Computed values

Calculations on body-centered cubic barium (biaxially strained by -1.5% in the (001) plane) with HSEsol yield a cell volume per atom of 62.1 Å^3/atom. When unstrained Ba (Im-3m) is measured, the volume is 63.44 Å³/atom (300 K, diffraction).
Calculations on MgV2O6 in C2/m (-1.2% uniaxial strain along [100]) with r2SCAN (remark: doubtful: a label or description may not fit the structure that was computed) yield a cell volume per atom of 12.8 Å^3/atom. As measured, unstrained MgV2O6 (C2/m) has a volume of 11.28 Å³/atom (diffraction).
Calculations on In6SeS3 in Pm with r2SCAN yield a cell volume per atom of 25.4 Å^3/atom.
With HSE06, we obtain for TiSrSb in I4/mmm a cell volume per atom of 27.6 Å^3/atom.
Calculations on L10 RhV with AM05 yield a cell volume per atom of 13.2 Å^3/atom. As measured, it has a volume of 13.58 Å³/atom (diffraction).
Calculations on boron nitride in F-43m (uniaxial strain ∥ [001]: +1.2%) with PBEsol yield a cell volume per atom of 5.9 Å^3/atom. In experiments on unstrained BN (F-43m), the volume is 5.91 Å³/atom (diffraction).
With PET-OMat-S (machine-learned potential), we obtain for InZn₅V₂ in C222 a cell volume per atom of 15.9 Å^3/atom.
With PET-MAD-S 1.6 (machine-learned potential), we obtain for AlInZnTe₄ in I-4 a cell volume per atom of 32.8 Å^3/atom.
Calculations on KNaAl2Si2 in P4mm with r2SCAN yield a cell volume per atom of 23.3 Å^3/atom.
With MACE-MPA-0+D3(BJ) (machine-learned potential), we obtain for Cd₂BaCs₂O₄ in C2/m a cell volume per atom of 23.1 Å^3/atom.
Calculations on SrPdO3 in P6322 with r2SCAN+D3(BJ) yield a cell volume per atom of 15.0 Å^3/atom.
Calculations on Si₄C₃Ge in P-43m (biaxially strained by +1% in the (001) plane) with PBEsol yield a cell volume per atom of 12.7 Å^3/atom.
With r2SCAN, we obtain for alpha-titanium (biaxially strained by -1.2% in the (10-10) plane) a cell volume per atom of 17.1 Å^3/atom. When unstrained Ti (P63/mmc) is measured, the volume is 17.66 Å³/atom (diffraction).
With r2SCAN, we obtain for delta-SnAu (uniaxial strain ∥ [11-20]: +0.5%) (remark: doubtful: the k-mesh, or the interpolation on it, may be too coarse) a cell volume per atom of 23.0 Å^3/atom. In the lab, unstrained SnAu (P63/mmc) shows a volume of 22.35 Å³/atom (diffraction).
With mBEEF, we obtain for YLiTe₂ in I4₁/amd a cell volume per atom of 29.2 Å^3/atom.
With rMS-RPBEl, we obtain for Al₅Cu in P4/mmm a cell volume per atom of 15.5 Å^3/atom.
Calculations on In₃SbSe₂ in I4/mmm (uniaxial strain ∥ [110]: +2.4%) with r2SCAN-L yield a cell volume per atom of 26.8 Å^3/atom.
Calculations on VPt2Ni2 in C2/m with optB88-vdW yield a cell volume per atom of 13.2 Å^3/atom.
Calculations on ordered Hf₀.₅Zr₁.₅Cu in P4mm with vdW-DF-cx yield a cell volume per atom of 18.7 Å^3/atom.
Calculations on Hf₂SrRa₂O₇ in I4/mmm with HSE06 yield a cell volume per atom of 16.0 Å^3/atom.
With r2SCAN, we obtain for AlCu₂Ca in R-3m a cell volume per atom of 19.3 Å^3/atom.
With PET-OMat-S (machine-learned potential), we obtain for TaGe2 in P6222 a cell volume per atom of 16.5 Å^3/atom. When it is measured, the volume is 15.79 Å³/atom (diffraction).
Calculations on Pt₂Os in P-3m1 with HSE06 yield a cell volume per atom of 14.6 Å^3/atom.
Calculations on Pt₂TiS₃Se₃ in P3m1 with rVV10 yield a cell volume per atom of 20.9 Å^3/atom.